DFT results

CaPdSb (P63/mmc) by r²SCAN → bulk elastic modulus 61 GPa
Rb3LaF6 (P-3m1) by r²SCAN → theoretical smallest direct gap 6.14 eV
Zr3InC (Pm-3m) by r²SCAN → magnetic moment 0.00 Bohr magnetons per atom
Rh4Pt4Sb (Cmmm) by r²SCAN → density 15.18 g cm⁻³, formation energy with respect to competing phases 41 meV atom⁻¹, cohesive energy (E_coh) 5.33 eV/atom, DOS at the Fermi level 1.16 per eV per atom
BaReO3 (Pm-3m), element: Re by PBEsol+U+V (U and V by linear response) → highest PBEsol+U+V on-site magnetic moment 1.33 μB
TlPbI3 (R-3) by r²SCAN → magnetic moment 0.00 Bohr magnetons per atom
SrCa5Pb3 (Imm2) by r²SCAN → enthalpy of formation -0.69 eV/atom
Li4CoO5 (P63/mmc) by r2SCAN+U → magnetic moment 0.00 Bohr magnetons per atom
BaPbMn2O6 (P63/mmc) by PBE → maximum local moment m_max 2.27 μB, saturation magnetic polarisation Js 0.00 T, energy by which FM order is favored over the best competing order -132 meV per magnetic atom
KB6 (Pm-3m) by r²SCAN → bulk elastic modulus 139 GPa
KNa5Bi2 (P4/mmm) by r2SCAN+rVV10 → density 4.17 g cm⁻³, formation energy with respect to competing phases 8 meV atom⁻¹, cohesive energy (E_coh) 1.96 eV/atom
HfVAs (P4/nmm) by r²SCAN → magnetic moment 0.00 Bohr magnetons per atom
HfTiO4 (C2/m) by r²SCAN → theoretical band-gap energy 3.20 eV; vs observed: HfTiO4 (orthorhombic, Pbcn): optical gap 3.42 eV (film, annealed, indirect allowed transition, XPS Hf:Ti 0.38:0.62, optical absorption)
LiPd4P2 (Cmmm) by r2SCAN+rVV10 → magnetic moment 0.00 Bohr magnetons per atom
YbPdAs (P63/mmc) by r²SCAN → bulk elastic modulus 90 GPa
MnGa2O4 (Imma) by r2SCAN+U → maximum local moment m_max 4.17 μB, saturation magnetic polarisation Js 0.00 T, energy by which FM order is favored over the best competing order -40 meV per magnetic atom; vs observed: MnGa2O4 (spinel, Fd-3m): ordered moment 3.6 μB (for Mn, Mn2+ on tetrahedral A sites, neutron diffraction)
RbNaSiF6 (P42/mmc) by r²SCAN → magnetic moment 0.00 Bohr magnetons per atom
Ta2Co2NiSi (C2/m) by r²SCAN → density 12.44 g cm⁻³, formation energy with respect to competing phases 32 meV atom⁻¹, cohesive energy (E_coh) 6.21 eV/atom, DOS at the Fermi level 0.77 per eV per atom
Rb3AuO (R-3c) by r²SCAN → volume per atom 33.3 Å³ per atom; vs observed: Rb3AuO (Pm-3m): volume 33.29 Å³/atom (diffraction)
Hf9Re4Be (P63/mmc) by r²SCAN → theoretical band-gap energy 0.00 eV
NaFe2VS4 (Cm) by r2SCAN+rVV10 → max. AM spin splitting 0.46 eV, average altermagnetic (AM) splitting of opposite-spin bands 0.130 eV, E(lowest non-altermagnetic order) − E(lowest altermagnetic order) 0.3 meV per magnetic atom
Cr2VS4 (Cm) by r²SCAN → volume per atom 16.5 Å³ per atom
kieserite-type MgSeO4·H2O by PET-OMat, on slabs that it relaxed and DFT didn't → area-weighted surface energy ⟨γ⟩ from the Wulff construction (MLIP-relaxed slabs, no DFT relaxation) 0.44 J/m^2, percentage of total facet area on the dominant form of the equilibrium habit, from slabs relaxed by a machine-learned force field (MLFF) alone 37 %, flatness of the equilibrium crystal shape from slabs relaxed only with a machine-learned interatomic potential 1.21, elongation ratio of the Wulff construction (ML-potential-relaxed slabs, no DFT relaxation) 1.33, equilibrium morphology sphericity from slabs optimized solely with a machine learning force field 0.89
YBO2Se (Cmc21) by r²SCAN → magnetic moment 0.00 Bohr magnetons per atom
BaBe2O3 (P6/mmm) by HSE06 → magnetic moment 0.00 Bohr magnetons per atom
CoTeO3 (Pnma) by r2SCAN+rVV10 → max. AM spin splitting 0.12 eV, average altermagnetic (AM) splitting of opposite-spin bands 0.019 eV, E(lowest non-altermagnetic order) − E(lowest altermagnetic order) 0.6 meV per magnetic atom
RbYbI3 (Pnma) by HSE06 → theoretical smallest direct gap 3.13 eV
Ag2CuMnO4 (P2/m) by r2SCAN+U → maximum local moment m_max 2.69 μB, saturation magnetic polarisation Js 0.24 T, energy by which FM order is favored over the best competing order -48 meV per magnetic atom
Cs2CaOsH6 (Fm-3m) by r²SCAN → volume per atom 15.2 Å³ per atom
LiCaP (Pnma) by r2SCANh → theoretical band-gap energy 2.36 eV
Rb2Ni(PO4)(OH) (Cc) by r²SCAN (remark: the magnetic order is undecided) → magnetic moment 0.20 Bohr magnetons per atom
K2Mo3S13 (Cm) by r²SCAN → theoretical smallest direct gap 1.51 eV